Computed values

demicheleite-(Br) (BiSBr) (Pnma) | PBE+D3(BJ) | lattice constant a: 8.153 Å | lattice constant b: 4.054 Å | lattice constant c: 9.730 Å | density: 6.629 g/cm³ | mean distance to the nearest neighbour: 2.769 Å | mean distance from Br to its 2 nearest neighbours: 3.046 Å; vs measured: a = 8.02, b = 4.01, c = 9.7 Å (diffraction, on the paper's own axes), density 6.83 g/cm³ (298 K, X-ray)
monoclinic Te11Se (C2) | PBE+D3(BJ) | bulk modulus: 34 GPa